## PtCu5(010) surface (Cmmm), 21.5 Å thick
r2SCAN results
remark: doubtful: the k-mesh, or the interpolation on it, may be too coarse
density of electronic states g(E) within roughly 0.2 eV on either side of the Fermi level: 0.328 states/eV per atom

## AlB3N4 (Pm), neutral boron-site vacancy (V(B)) (site 1 of 3), 32-atom host supercell
rev-vdW-DF2 results
remark: doubtful: the moment doesn't fit the electron count, so bands are partly filled on this k-mesh
net μ_spin per cell: 2.871 Bohr magnetons
maximum site-projected spin moment: 0.381 Bohr magnetons

## Mo3CP2 (R32), tantalum dopant on a molybdenum site (Ta(Mo)), 8.33% Ta substitution
PBEsol results
density of electronic states g(E) within roughly 0.4 eV on either side of the Fermi level: 0.406 states/eV per atom

## Pt2Mo-type VNi2(010) surface, 8.8 Å thick
r2SCAN results
work function: 4.5 eV

## La3AgGeS7 (P63), neutral sulfur-site vacancy (V(S)) (site 3 of 3), 24-atom host supercell
HSE06@PBE results
theoretical largest gap near EF: 2.933 eV
theoretical HOMO-LUMO gap: 2.933 eV
experiment: undoped La3AgGeS7 (hexagonal, P63): band gap 2.5 eV

## barium zinc oxysulfide (Cmcm), lanthanum dopant on a barium site (La(Ba)), substitution level 1/8
PBEsol results
ΔE_sub: 0.6 eV

## tetragonal cesium superoxide (I4/mmm), barium dopant on a cesium site (Ba(Cs)), substitution level 1/8
LDA results
remark: doubtful: it includes the strain energy of another functional's geometry
ΔE_sub: -3.5 eV

## CoAuIn2 (Cmmm)
SevenNet-0 (machine-learned potential) results
mean atomic volume: 21 Å^3/atom

## CuCdSn2O6 (R3)
PBEsol results
formation energy per atom: -1.3 eV per atom

## gallium-I
PET-OMAD-S (machine-learned potential) results
mean atomic volume: 19 Å^3/atom
experiment: volume 19.59 Å³/atom (diffraction)

## 3R-molybdenum disulfide (R3m), 2D form, layer count 4
r2SCAN+D3(BJ) results
remark: doubtful
electron affinity: 4.3 eV
experiment: MoS2 (P63/mmc): electron affinity 4 eV

## LuIn3 (Pm-3m)
PBEsol results
remark: doubtful
⟨vF⟩: 7.258 10⁵ m/s

## Ga2InN3 (P-3m1), neutral oxygen interstitial defect (O(i)), 24-atom host supercell
PBE+D4 results
theoretical largest gap near EF: 0.735 eV
theoretical HOMO-LUMO gap: 0.735 eV

## scotlandite (lead sulfite), thallium dopant on a lead site (Tl(Pb)), substitution level 1/6
PBEsol results
ΔE_sub: 1.8 eV

## TiTa2Nb2N5 (C2/m)
MACE-MPA-0 (machine-learned potential) results
formation energy per atom: -1.1 eV per atom

## ordered In0.75Ga0.25As (R3m), phosphorus dopant on an arsenic site (P(As)) (site 4 of 4), substitution level 1/16
B3LYP results
theoretical largest gap near EF: 0.574 eV
theoretical HOMO-LUMO gap: 0.574 eV
experiment: undoped In0.75Ga0.25As (alloy, F-43m): band gap 0.57 eV (13 K, photoluminescence)